DFT (r2SCAN) predicts that cubic Ge6Li4Pd7 (#229) has a volume of 15.6 A^3/atom.
DFT (r2SCAN) predicts that tetragonal BaCuO4RbZr (#129) has a volume of 17.2 A^3/atom.
r2SCAN+rVV10 gives orthorhombic IrLuSi (#62) a volume of 16.8 A^3/atom. Measurements on it find a volume of 16.97 Å³/atom (diffraction).
DFT (r2SCAN) gives cubic AgSb2 (#205) a volume of 25.8 A^3/atom.